* Hf$_{4}$NbS$_{8}$Te$_{2}$ in No. 156: r2SCAN+SOC density of states within about 0.4 eV of the Fermi level 0.285 states/eV per atom
* VCo2 in Immm, on the lattice of VPt2: PET-OMat-S (machine-learned potential) bulk modulus 98 GPa
* MnZnCr$_{3}$AlSe$_{8}$ in No. 160: DFT (PBEsol) formation energy -0.56 eV per atom
* RhCo$_{3}$Ag in No. 160: BEEF-vdW formation energy 0.22 eV per atom
* IrPtGe$_{2}$Si$_{2}$ in No. 166: TM density of states within about 0.2 eV of the Fermi level 0.212 states/eV per atom
* Ba4Hg2AsP3 in P1, Cm order with 44% unlike pairs: MACE-MPA-0 (machine-learned potential) volume 31.8 Å³ per atom
* MgIn$_{2}$ in No. 139, +4.5% uniaxial strain along [110], other dimensions held: vdW-DF-cx (remark: doubtful: the differences between the cells may be largely numerical noise or rounding; without LO-TO splitting) highest zone-center phonon 184 cm⁻¹
* zinc blende MgSe, +2.25% shear strain between [001] and [110]: mBEEF electron effective mass 0.24 electron masses
* MgCN$_{2}$ in No. 166: MACE-MPA-0 (machine-learned potential) volume 11.5 Å³ per atom
* chalcopyrite MgSiP$_{2}$ in No. 122, -3% uniaxial strain along [110]: B1WC calculated smallest direct gap 2.170 eV; vs experimental value: unstrained MgSiP2 (chalcopyrite, I-42d): band gap = 2.34 eV (UV-vis-NIR transmittance)
* alpha-Ta$_{2}$C: r2SCAN meta-GGA formation energy -0.73 eV per atom; vs experimental value: formation enthalpy = -0.6823 eV/atom (298 K)
* Ba$_{2}$NiF$_{6}$ in No. 164: rMGGAC largest spin moment on one atom 1.786 μB; vs experimental value: Ba2NiF6 (tetragonal, I4/mmm): ordered moment = 1.9 μB (for Ni, 4.2 K)
* Cs$_{2}$O$_{8}$IBr in No. 119: DFT (PBEsol) volume 21.0 Å³ per atom
* RbBeSb in P63/mmc: DFT (PBEsol) (remark: doubtful) mean electronic relative permittivity 8.045, long-wavelength refractive index (mean over directions) 2.836
* B19 VPt in Pmma, +1.2% uniaxial strain along [100]: DFT-LDA (remark: doubtful: the average over energy may be far from the value at the Fermi level itself, and can even change the other way) density of states within about 0.2 eV of the Fermi level 0.943 states/eV per atom
* CHCl3 in P63, at 3 GPa: SCAN hole mass (harmonic mean over directions) 3.042 m_e
* Rb$_{2}$AgHoF$_{6}$ in No. 87: SevenNet-l3i5 (machine-learned potential) (remark: without LO-TO splitting) highest zone-center phonon 474 cm⁻¹
* NpP in No. 187: PBEsol+SOC density of states within about 0.2 eV of the Fermi level 2.037 states/eV per atom, largest spin moment on one atom 3.264 μB, largest orbital moment on one atom, in size 3.183 μB, energy relative to the rocksalt structure 303.2 meV/atom; vs experimental value: NpP (NaCl type, Fm-3m): ordered moment = 1.8 μB (for Np, smaller of two moments in 3+3- structure)
* Ag$_{2}$HgSiS$_{3}$Te in No. 8: DFT (PBEsol) calculated band gap 0.16 eV
* YScGaN$_{3}$ in No. 44: r2SCAN+rVV10 electron effective mass 0.38 electron masses
* In$_{2}$TiS$_{3}$ in No. 11, on the lattice of In2TiSe3: HSE06 hybrid DFT calculated band gap 0.50 eV
* Mn$_{2}$FeAs in No. 216, +3% biaxial strain in the (110) plane, other dimensions held: PBEsol+DMFT largest lasting moment of a d shell in the paramagnet 2.920 μB, largest instantaneous moment of a d shell 3.196 μB
* SrPtI$_{6}$ in No. 166: rVV10 formation energy -1.02 eV per atom
* C$_{6}$H$_{3}$F$_{5}$O$_{3}$Se in No. 2: DD-r2SCANH calculated band gap 6.68 eV
* Nb2NiAl3 in P63/mmc: rev-vdW-DF2 calculated band gap 0.00 eV
* YMoN$_{2}$ in No. 166: r2SCAN meta-GGA density 7.467 g/cm³, mean distance to the nearest neighbour 2.246 Å, lattice constant a 3.223 Å, lattice constant c 15.78 Å, mean distance from the Y site to its 6 nearest neighbours 2.351 Å
* MgPb$_{3}$S$_{3}$Se in No. 47: DFT (PBEsol) formation energy -0.70 eV per atom
* BaCoF$_{6}$ in No. 166: HSE06 hybrid DFT magnetic moment 0.62 μB per atom
* Pb$_{3}$SnSe$_{4}$ in No. 12, at 1 GPa: HSE06 hybrid DFT lattice constant a 14.30 Å, lattice constant b 4.307 Å, lattice constant c 7.465 Å, density 7.748 g/cm³, mean distance to the nearest neighbour 3.024 Å, shortest distance from Pb to its first shell of neighbours 3.051 Å
* CoCu$_{2}$Al$_{4}$ in No. 12, +3% biaxial strain in the (001) plane: MACE-MPA-0 (machine-learned potential) volume 13.7 Å³ per atom
* C$_{6}$H$_{10}$Cl$_{4}$N$_{4}$Pd in No. 2: rVV10 (remark: doubtful) electron effective mass 2.22 electron masses
* BaAgBi in No. 194: r2SCAN meta-GGA elastic constant C44 22.23 GPa, Poisson's ratio (Hill average) 0.235, longitudinal speed of sound in a polycrystal 3.088 km/s, transverse speed of sound in a polycrystal 1.817 km/s, elastic Debye temperature 185.7 K; vs experimental value: Debye temperature = 173 K (single crystal, calorimetric, low-temperature Cp/T fit with T^3 and T^5 terms)